- intermetallic W$_{3}$Cu$_{2}$Al$_{4}$ [C2/m, no. 12]: r²SCAN volumetric mass density 10.18 g/cm^3, average nearest-neighbour interatomic distance 2.510 Å, unit-cell parameter a 9.178 Å, b-axis lattice constant 4.297 Å, cell length c 7.901 Å, β (conventional cell) 124.5 °
- post-perovskite MgGeO$_{3}$ [Cmcm, no. 63], ε$_{biax}$ = +2% in the (100) plane, all other strains zero: PET-OMAD-S (machine-learned potential) elastic strain energy 9.803 meV per atom, mean biaxial stress (tension positive) 8.096 GPa
- HfCuIr2Co2Al2 [P-4m2]: GGA-PBEsol volumetric mass density 12.53 g/cm^3, average nearest-neighbour interatomic distance 2.558 Å, unit-cell parameter a 4.200 Å, cell length c 5.999 Å, average of the 8 shortest interatomic distances from the Cu site 2.539 Å
- Nb4GaC2 [R-3m]: r²SCAN unit-cell parameter a 3.139 Å, cell length c 35.35 Å, volumetric mass density 7.687 g/cm^3, average nearest-neighbour interatomic distance 2.279 Å
- RbCrVCl6 [P-31c]: GGA-PBEsol E$_{f}$ -1.4 eV per atom
- C$_{6}$H$_{8}$I$_{4}$Hg$_{2}$N$_{2}$ [P-1, no. 2], pressurized to 8 GPa: r²SCAN+D3(BJ) distance from C to its farthest first-shell neighbor 1.465 Å, relative volume variation -25.28 %
- VGaSe$_{2}$ (vanadium gallium selenide) [R-3m, no. 166]: HSE calculated electronic band gap 0.0 eV
- Ba$_{2}$SrIrSe$_{6}$ (barium strontium iridium selenide) [Fm-3m, no. 225]: DFT-LDA density of states within about 0.2 eV of the Fermi energy 1.341 states/eV per atom
- Sc8C4S2TeSe [Imm2]: r²SCAN E$_{f}$ -1.4 eV per atom
- C$_{6}$H$_{11}$I$_{3}$N$_{2}$O [P2$_{1}$/c, no. 14], pressurized to 2 GPa: B3LYP calculated lowest direct bandgap 3.268 eV
- intermetallic Co$_{5}$PdNi$_{2}$ [R3m, no. 160]: EAM (force field) volume per atom 12 Å^3/atom
- intermetallic MnIn$_{12}$ [Im-3, no. 204]: r²SCAN density of states within about 0.4 eV of the Fermi energy 0.452 states/eV per atom, spin polarization near E$_{F}$ -10.29 %, max. atomic spin moment m$_{s}$ 4.055 μ_B
- intermetallic LuLiSn$_{2}$ [P4/nmm, no. 129]: r²SCAN density of states within about 0.2 eV of the Fermi energy 0.489 states/eV per atom
- FeCo$_{3}$Ge (iron cobalt germanide) [Cmcm, no. 63], pressurized to 4 GPa: r²SCAN+rVV10 net magnetization 1.5 Bohr magnetons per atom
- ordered Ta$_{0.5}$Nb$_{0.5}$N [Imm2, no. 44], ε$_{biax}$ = -3% in the (001) plane, all other strains zero: HSE06@PBE calculated electronic band gap 0.8 eV
- ZrCo5 [F-43m], -2.4% uniaxial strain along [111]: r²SCAN density of states within about 0.2 eV of the Fermi energy 1.012 states/eV per atom, spin polarization near E$_{F}$ -61.82 %, max. atomic spin moment m$_{s}$ 1.879 μ_B, local orbital moment on the most magnetic species 0.084 μ_B, elastic strain energy 4.912 meV per atom, stress along the uniaxial loading direction (positive for tension) -4.829 GPa
- α-Si3N4 [P31c], +1.8% shear strain between [0001] and [11-20]: GGA-PBEsol (remark: doubtful) hole effective mass m$_{h}$* harmonically averaged over directions 1.348 m_e
- intermetallic V$_{11}$Mo [Immm, no. 71], +1.5% strain along [010], no Poisson relaxation: GGA-PBEsol density of states within about 0.4 eV of the Fermi energy 1.530 states/eV per atom, elastic strain energy 2.897 meV per atom, stress along the uniaxial loading direction (positive for tension) 4.480 GPa
- intermetallic Ca$_{2}$PtAu [Amm2, no. 38], +1.2% strain applied along the [100] axis: r²SCAN lowest zone-center optical phonon frequency (negative if imaginary) 66.84 cm^-1
- intermetallic FeRh$_{2}$Ga [P4/mmm, no. 123]: r²SCAN+rVV10 volume per atom 13 Å^3/atom
- Li$_{2}$SnF$_{6}$ (lithium tin fluoride) [P321, no. 150], -1% (10-10) biaxial strain: HSE (remark: doubtful: the cell isn't fully relaxed) calculated electronic band gap 8.0 eV
- intermetallic Fe$_{3}$Co$_{4}$Pd$_{3}$ [P3m1, no. 156]: HSE (remark: doubtful: it includes the strain energy of another functional's geometry) E$_{f}$ -0.1 eV per atom
- rock-salt SnTe [Fm-3m, no. 225], +1.5% strain applied along the [111] axis: TM spectral reflectance at 589 nm 70.97 %, n(589 nm) 3.077, k (589 nm) 5.077, n(193 nm) 1.294, k (193 nm) 2.261; vs experiment: unstrained SnTe (Fm-3m): refractive index = 6.5 (at 1000 nm, 298 K)
- TiMo$_{3}$Si$_{8}$ (titanium molybdenum silicide) [Pm, no. 6]: GGA-PBEsol E$_{f}$ -0.5 eV per atom
- Li2HPSe4 [P1]: HSE volume per atom 22 Å^3/atom
- In2O3 [Pbca]: r²SCAN (remark: without LO-TO splitting) highest optical phonon frequency at Γ 617 cm^-1; vs experiment: In2O3 (cubic bixbyite, Ia-3): highest zone-centre phonon = 628 cm⁻¹ (powder, 300 K, Raman scattering)
- Ta3SnC4 [Pm]: PET-OMat-S (machine-learned potential) lowest zone-center optical phonon frequency (negative if imaginary) 51.63 cm^-1
- In$_{2}$Ba$_{3}$O$_{5}$Se [P4/mmm, no. 123]: GGA-PBEsol m$_{e}$* 0.16 m_e
- Ti3MoCo2Si3 [Amm2], +2% biaxial strain in the (001) plane: r²SCAN calculated electronic band gap 0.0 eV
- Cs2KRbS6 [Cm]: DFT-LDA (remark: doubtful: it includes the strain energy of another functional's geometry) E$_{f}$ -0.9 eV per atom
- intermetallic Fe$_{3}$Pt$_{2}$Pd$_{3}$ [P-4m2, no. 115], ε$_{biax}$ = +4.5% in the (001) plane, all other strains zero: GGA-PBEsol average nearest-neighbour interatomic distance 2.723 Å, min. Pd–1NN distance 2.713 Å, distance from Pd to its farthest first-shell neighbor 2.803 Å
- Ni$_{3}$Sb (nickel antimonide) [Pm-3m, no. 221]: PET-OMat-S (machine-learned potential) E$_{f}$ -0.1 eV per atom; vs experiment: Ni3Sb (δ, Pmmn): formation enthalpy = -75.3 kJ/mol